Computed values

[DFT-PBEsol] V9Ti2Re in #65, (010)-plane biaxial strain: +3%, cell clamped out of plane (remark: without LO-TO splitting): top optical phonon = 248 cm⁻¹
[hybrid DFT (HSE06)] LiScNiSi in F-43m, +2.4% biaxial strain in the (001) plane (remark: without LO-TO splitting): top optical phonon = 447 cm⁻¹
[DFT-PBEsol] CsLiSeO4 in F-43m (remark: without LO-TO splitting): top optical phonon = 886 cm⁻¹
[PET-OMat-S (machine-learned potential)] CsMgAuSe2 in #67 (remark: without LO-TO splitting): top optical phonon = 311 cm⁻¹
[DFT (r2SCAN)] Sc2O2Se in P-3m1, -3% uniaxial strain along [0001], other dimensions held (remark: without LO-TO splitting): top optical phonon = 530 cm⁻¹
[DFT-PBEsol] T′-phase lanthanum cuprate, -0.75% (100) biaxial strain (remark: without LO-TO splitting): top optical phonon = 488 cm⁻¹ [lab value: unstrained La2CuO4 (Cmce): highest zone-centre phonon = 684 cm⁻¹ (10 K, infrared reflectance with Kramers-Kronig analysis)]
[MACE-MPA-0 (machine-learned potential)] MnFe2Pt in #166, using the MnFe2Ni cell parameters (remark: without LO-TO splitting): top optical phonon = 261 cm⁻¹
[DFT-PBEsol] Ta2Co in I4/mcm, -1% biaxial strain in the (110) plane (remark: without LO-TO splitting): top optical phonon = 344 cm⁻¹
[DFT-PBEsol] MoCoP in #189 (remark: without LO-TO splitting): top optical phonon = 433 cm⁻¹
[DFT-PBEsol] BaSrZnN2 in I4mm (remark: without LO-TO splitting): top optical phonon = 658 cm⁻¹
[MACE-MPA-0 (machine-learned potential)] Sc3PdC in #140 (remark: without LO-TO splitting): top optical phonon = 444 cm⁻¹
[Vashishta (force field)] SiC in P3m1, -1.5% uniaxial strain along [11-20] (remark: without LO-TO splitting): top optical phonon = 1035 cm⁻¹ [lab value: unstrained SiC (3-layer polytype, F-43m): highest zone-centre phonon = 795 cm⁻¹ (Raman)]
[DFT-PBEsol] coesite (SiO2) in C2/c, +1% biaxial strain in the (010) plane, other dimensions held (remark: without LO-TO splitting): top optical phonon = 1178 cm⁻¹ [lab value: unstrained SiO2 (P42/mnm): highest zone-centre phonon = 966.2 cm⁻¹ (Raman)]
[BEEF-vdW] HfRu2B2 in #139 (remark: without LO-TO splitting): top optical phonon = 565 cm⁻¹
[hybrid DFT (HSE06)] YNaSTe in #160, using the YInSTe cell parameters (remark: without LO-TO splitting): top optical phonon = 247 cm⁻¹
[DFT-PBEsol] In2Al3P2Sb3 in #160 (remark: without LO-TO splitting): top optical phonon = 413 cm⁻¹
[DFT-PBEsol] LiSrP in #187 (remark: without LO-TO splitting): top optical phonon = 434 cm⁻¹
[hybrid DFT (HSE06)] Pb3Si5 in #121, using the Sn3Si5 cell parameters (remark: without LO-TO splitting): top optical phonon = 488 cm⁻¹
[DFT-PBEsol] BaCa3Pd in #221 (remark: without LO-TO splitting): top optical phonon = 191 cm⁻¹
[DFT (LDA)] PbGe5 in #156 (remark: without LO-TO splitting): top optical phonon = 275 cm⁻¹
[DFT-PBEsol] scandium tantalate in #119, ε_[001] = -2.25%, uniaxial (remark: without LO-TO splitting): top optical phonon = 686 cm⁻¹
[HSE06+D3(BJ)] arsenic selenide in #12, -1.5% [010] uniaxial strain, lateral dimensions fixed (remark: without LO-TO splitting): top optical phonon = 267 cm⁻¹
[PET-MAD-S 1.6 (machine-learned potential)] V5Si in #65 (remark: without LO-TO splitting): top optical phonon = 380 cm⁻¹
[DFT (r2SCAN)] Ba4PoTe3 in #221 (remark: without LO-TO splitting): top optical phonon = 97 cm⁻¹
[DFT (r2SCAN)] MgCd3O4 in #215 (remark: without LO-TO splitting): top optical phonon = 504 cm⁻¹
[EAM (force field)] gamma-TiAl in P4/mmm (remark: without LO-TO splitting): top optical phonon = 288 cm⁻¹
[DFT-PBEsol] TiNb2N3 in #194 (remark: without LO-TO splitting): top optical phonon = 678 cm⁻¹
[DFT (r2SCAN)] Cu2InAlTe4 in #121 (remark: without LO-TO splitting): top optical phonon = 326 cm⁻¹
[DFT-PBEsol] Mg2Zn2S3Te in #38, -3.6% [010] uniaxial strain, lateral dimensions fixed (remark: without LO-TO splitting): top optical phonon = 406 cm⁻¹
[hybrid DFT (HSE06)] NaBrF2 in #194 (remark: without LO-TO splitting): top optical phonon = 530 cm⁻¹
[PET-MAD-S 1.6 (machine-learned potential)] CuPb2As3 in #9 (remark: without LO-TO splitting): top optical phonon = 242 cm⁻¹
[hybrid DFT (HSE06)] Ba2NbO4 in #139 (remark: without LO-TO splitting): top optical phonon = 520 cm⁻¹